Simulation summary

HISS run on monoclinic InVO4 [C2/m], Te substituting for In (site 1 of 2), 25% Te finished: calculated widest gap near the Fermi level = 2.219 eV, calculated gap between filled and empty levels = 2.219 eV, net spin moment of the cell = 1 μB, largest spin moment on one atom = 0.176 μB
HSE06 run on ordered Si₀.₅Ge₀.₅ [No. 1] finished: calculated widest gap near the Fermi level = 1.060 eV, calculated gap between filled and empty levels = 1.060 eV; vs experiment: Si0.5Ge0.5 (alloy, amorphous): optical gap 1.43 eV (film, hydrogenated a-Si,Ge:H, about 50 at.% Ge, magnetron sputtered, Tauc plot)
r2SCAN+D3(BJ)-ATM run on Hf₄ZrS₂Se₈ [No. 156] finished: calculated widest gap near the Fermi level = 0.630 eV, calculated gap between filled and empty levels = 0.630 eV
HSE06 run on InGaAlSb₃ [No. 6], zinc incorporated on the aluminum sublattice (ZnAl) (site 2 of 2), on 1 of 4 sublattice sites finished: calculated widest gap near the Fermi level = 0.747 eV, calculated gap between filled and empty levels = 0.000 eV
HSE06 run on NaSrRhF6 [P312], neutral Cu interstitial, 27-atom cell finished: calculated widest gap near the Fermi level = 3.163 eV, calculated gap between filled and empty levels = 3.163 eV, net spin moment of the cell = 1 μB, largest spin moment on one atom = 0.526 μB
DD-RSH-CAM run on SrPb₂Ti₃O₉ [No. 6], tin incorporated on the titanium sublattice (SnTi) (site 2 of 3), on 1 of 6 sublattice sites finished: calculated widest gap near the Fermi level = 4.341 eV, calculated gap between filled and empty levels = 4.341 eV
LDA run on MgZn₂O₃ [No. 11], aluminum incorporated on the magnesium sublattice (AlMg), on 1 of 4 sublattice sites finished: calculated widest gap near the Fermi level = 1.418 eV, calculated gap between filled and empty levels = 0.000 eV; vs experiment: MgZn2O3 (alloy, P63mc): band gap 3.99 eV (film, optical transmission)
r2SCAN run on Sr₂SnO₄ [No. 138], gadolinium incorporated on the strontium sublattice (GdSr), on 1 of 8 sublattice sites finished: calculated widest gap near the Fermi level = 3.088 eV, calculated gap between filled and empty levels = 0.000 eV; vs experiment: undoped Sr2SnO4 (Cmce): optical gap 4.6 eV (roughly, at an unstated temperature, by optical absorption)
r2SCAN run on Ca₂NiN₂ [No. 139] finished: calculated widest gap near the Fermi level = 0.928 eV, calculated gap between filled and empty levels = 0.928 eV
r2SCAN+D3(BJ) run on Hf₂WIrO₈ [No. 65] finished: calculated widest gap near the Fermi level = 0.242 eV, calculated gap between filled and empty levels = 0.242 eV
DD-r2SCANH run on NaHgSe [No. 12], neutral sodium-on-mercury antisite (NaHg), calculated in a cell of 24 atoms (remark: doubtful) finished: calculated widest gap near the Fermi level = 1.450 eV
DD-r2SCANH run on MgZnGa₄O₈ [No. 160] finished: calculated widest gap near the Fermi level = 5.317 eV, calculated gap between filled and empty levels = 5.317 eV; vs experiment: Zn0.5Mg0.5Ga2O4 (alloy, spinel, Fd-3m): band gap 4.75 eV (single crystal)
MVS run on chalcopyrite AgGaTe₂, mercury incorporated on the gallium sublattice (HgGa), on 1 of 8 sublattice sites finished: calculated widest gap near the Fermi level = 1.677 eV, calculated gap between filled and empty levels = 0.000 eV; vs experiment: undoped AgGaTe2 (I-42d): band gap 1.36 eV
HSE06 run on Li₅PbNb₂O₈ [No. 3], large pair separation finished: calculated widest gap near the Fermi level = 1.800 eV, calculated gap between filled and empty levels = 0.761 eV
LC-ωPBE run on MgTiSiO₅ [No. 1] finished: calculated widest gap near the Fermi level = 9.997 eV, calculated gap between filled and empty levels = 9.997 eV
HSE06 run on CrPO₄F [No. 15], nitrogen incorporated on the oxygen sublattice (NO) (site 1 of 2), on 1 of 16 sublattice sites (remark: doubtful) finished: calculated widest gap near the Fermi level = 1.524 eV
HSE06 run on SnSb₄Se₇ [No. 164] finished: calculated widest gap near the Fermi level = 0.305 eV, calculated gap between filled and empty levels = 0.305 eV
HSE06 run on BaSbH [No. 1] finished: calculated widest gap near the Fermi level = 1.014 eV, calculated gap between filled and empty levels = 1.014 eV
HSE06 run on Ca₅CoO₆ [No. 12] finished: calculated widest gap near the Fermi level = 4.136 eV, calculated gap between filled and empty levels = 4.136 eV, largest spin moment on one atom = 2.731 μB
HSE06 run on K₂CuVS₄ [No. 70], arsenic incorporated on the sulfur sublattice (As_S), on 1 of 16 sublattice sites finished: calculated widest gap near the Fermi level = 1.139 eV, calculated gap between filled and empty levels = 1.139 eV, net spin moment of the cell = 1 μB, largest spin moment on one atom = 0.344 μB
HSE06 run on CoVO4 [C2/m] finished: calculated widest gap near the Fermi level = 3.444 eV, calculated gap between filled and empty levels = 3.444 eV
rev-vdW-DF2 run on SnSSe [No. 156], neutral selenium-on-sulfur antisite (SeS) (site 3 of 4), calculated in a cell of 36 atoms finished: calculated widest gap near the Fermi level = 0.318 eV, calculated gap between filled and empty levels = 0.318 eV; vs experiment: SnSSe (alloy, P-3m1): band gap 1.59 eV (nanostructure, diffuse reflectance)
HSE06 run on VPt3S2Se6, Rh substituting for Pt (site 3 of 3) in a sheet, 16.7% Rh finished: calculated widest gap near the Fermi level = 0.829 eV, calculated gap between filled and empty levels = 0.829 eV, net spin moment of the cell = 1 μB, largest spin moment on one atom = 1.220 μB
HSE06 run on CaSnN2 [I-42d], neutral N vacancy, 32-atom cell finished: calculated widest gap near the Fermi level = 1.697 eV, calculated gap between filled and empty levels = 0.000 eV; vs experiment: undoped CaSnN2 (R-3m): band gap 2.3 eV (UV-vis diffuse reflectance)
HSEsol+SOC run on KNbO3 [Amm2] finished: calculated widest gap near the Fermi level = 3.372 eV, calculated gap between filled and empty levels = 3.372 eV
HSE06 run on MgGaSnN3 [Cc], neutral N vacancy (next to 2 Ga, 1 Mg and 1 Sn), 36-atom cell finished: calculated widest gap near the Fermi level = 2.673 eV, calculated gap between filled and empty levels = 0.000 eV
DSH run on Zn3Ga2Se6 [R3], neutral Ga vacancy (site 1 of 2), 44-atom cell finished: calculated widest gap near the Fermi level = 1.704 eV, net spin moment of the cell = 3 μB, largest spin moment on one atom = 0.458 μB
revPBE0 run on wurtzite GaP, selenium incorporated on the gallium sublattice (SeGa), Se doping level: 4.17% (remark: doubtful) finished: calculated widest gap near the Fermi level = 1.306 eV, calculated gap between filled and empty levels = 1.306 eV; vs experiment: GaP (P63mc): band gap 2.19 eV (nanostructure, film, 10 K, photoluminescence excitation)
r2SCAN+rVV10 run on ordered MoSe₀.₅Te₁.₅ [No. 10] finished: calculated widest gap near the Fermi level = 0.743 eV, calculated gap between filled and empty levels = 0.743 eV
HSE06 run on chalcopyrite CdGeP₂, cobalt incorporated on the cadmium sublattice (CoCd), on 1 of 10 sublattice sites finished: calculated widest gap near the Fermi level = 1.691 eV, calculated gap between filled and empty levels = 1.691 eV, net spin moment of the cell = 3 μB, largest spin moment on one atom = 2.497 μB; vs experiment: undoped CdGeP2 (chalcopyrite, I-42d): band gap 1.72 eV (298 K, direct)
r2SCAN run on Mn₂InTaO₆ [No. 146], nitrogen incorporated on the oxygen sublattice (NO) (site 1 of 2), on 1 of 24 sublattice sites finished: calculated widest gap near the Fermi level = 1.013 eV, calculated gap between filled and empty levels = 1.013 eV
HSE06 run on Tl2Hg3Se4 [C2/c] finished: calculated widest gap near the Fermi level = 1.919 eV, calculated gap between filled and empty levels = 1.919 eV; vs experiment: optical gap 1.57 eV (at an unstated temperature)